DFT results

intermetallic YNiRh in P-6m2 was studied in BEEF-vdW, where its volume equals 18.7 Å³/atom.
When unstrained Cu3N (Pm-3m) is measured, the volume is 13.87 Å³/atom (diffraction). copper nitride (Cu$_{3}$N) in Pm-3m (under biaxial strain of +0.8% in the (110) plane) was studied in HSE06, where its volume equals 14.0 Å³/atom.
Within OFR2, γ′-Ni$_{4}$N (under biaxial strain of -0.8% in the (001) plane) is found to have a volume of 9.9 Å³/atom.
intermetallic Cu$_{3}$InAl$_{2}$ in P4/mmm was studied in HSE06, where its volume equals 14.8 Å³/atom.
aluminum telluride (Al$_{2}$Te$_{3}$) in Cc (pressure: 1 GPa) was studied in PBEsol, where its volume equals 30.1 Å³/atom.
intermetallic Mg$_{2}$CdNi$_{3}$Zn$_{2}$ in Immm was studied in r2SCAN, where its volume equals 13.9 Å³/atom.
intermetallic Sr$_{2}$Ag$_{3}$In in Cm was studied in PBEsol, where its volume equals 25.5 Å³/atom.
CrFe2ScN in P4/mmm was studied in PBEsol, where its volume equals 11.0 Å³/atom.
Pd2InCu3 in P4/mmm was studied in PBEsol, where its volume equals 14.0 Å³/atom.
Within LAK, intermetallic BaIr in P6$_{3}$/mmc is found to have a volume of 31.8 Å³/atom.
intermetallic MgPt$_{2}$In in I4/mmm (under biaxial strain of -1.5% in the (001) plane) was studied in SevenNet-l3i5 (machine-learned potential), where its volume equals 16.6 Å³/atom.
Within PET-MAD-S 1.6 (machine-learned potential), tantalum tungsten carbide (TaW$_{2}$C$_{2}$) in C2/m is found to have a volume of 11.9 Å³/atom.
Within HSE06, copper telluride (Cu$_{3}$Te$_{2}$) in P4mm is found to have a volume of 19.9 Å³/atom.
yttrium scandium copper oxide (YSc$_{2}$Cu$_{3}$O$_{6}$) in C2/m was studied in r2SCAN, where its volume equals 13.5 Å³/atom.
strontium lead selenide (SrPb$_{5}$Se$_{6}$) in C2/m was studied in vdW-DF-cx, where its volume equals 29.5 Å³/atom.
Experiment gives unstrained AgAlSe2 (I-42d) a volume of 23.83 Å³/atom (diffraction). silver aluminum selenide (AgAlSe$_{2}$) in P-4m2 (under biaxial strain of +2.4% in the (001) plane) was studied in PBEsol+D3(BJ), where its volume equals 23.7 Å³/atom.
When unstrained Sn (I41/amd) is measured, the volume is 27.05 Å³/atom (diffraction). Within GFN1-xTB (tight binding), beta-Sn in I41/amd (+1% uniaxial strain along [001]) is found to have a volume of 22.4 Å³/atom.
Within PBEsol, indium bismuth sulfide (InBiS$_{2}$) in P2/c is found to have a volume of 25.2 Å³/atom.
Experimentally, AgInO2 (R-3m) has a volume of 14.63 Å³/atom (diffraction). delafossite AgInO2 in R-3m was studied in HSEsol, where its volume equals 14.3 Å³/atom.
intermetallic MgSc$_{2}$In in Cmcm was studied in MS0, where its volume equals 22.5 Å³/atom.
Experiment gives Fe (Im-3m) a volume of 11.70 Å³/atom (8 K, diffraction). hcp Fe in P6$_{3}$/mmc was studied in EAM (force field), where its volume equals 12.3 Å³/atom.
Within BEEF-vdW, ordered Si$_{0.5}$Ge$_{0.5}$ in Iba2 is found to have a volume of 20.3 Å³/atom.
intermetallic Pt$_{2}$PdGa in P4/mmm was studied in HSE06, where its volume equals 14.8 Å³/atom.
Within vdW-DF3-opt2, ordered Y$_{3}$Al$_{0.5}$Ga$_{0.5}$N in Fm-3m is found to have a volume of 21.1 Å³/atom.
Within rVV10, TiBr$_{2}$Cl in P1 is found to have a volume of 26.0 Å³/atom.
Within PET-OMAD-S (machine-learned potential), ordered Ga$_{0.75}$Al$_{0.25}$P$_{0.25}$As$_{0.75}$ in R3m (under biaxial strain of -1.2% in the (11-20) plane) is found to have a volume of 21.7 Å³/atom.
Ag2Au in I4/mmm (+3% biaxial strain in the (001) plane) was studied in PBEsol, where its volume equals 16.9 Å³/atom.
Within HSE06, intermetallic Ti$_{2}$WRh in P4/mmm is found to have a volume of 15.2 Å³/atom.
MgLuPO in R-3m was studied in r2SCAN, where its volume equals 16.9 Å³/atom.
In the lab, NiSnF6 (R-3) at ambient pressure shows a volume of 13.18 Å³/atom (diffraction). Within r2SCAN, nickel tin fluoride (NiSnF$_{6}$) in R-3 (pressure: 10 GPa) is found to have a volume of 10.9 Å³/atom.
BaLaAuS2Se in Cmcm was studied in HSE06, where its volume equals 27.5 Å³/atom.
Within r2SCAN+D3(BJ), ordered Si$_{0.25}$Ge$_{0.75}$S$_{2}$ in I-42m is found to have a volume of 21.8 Å³/atom.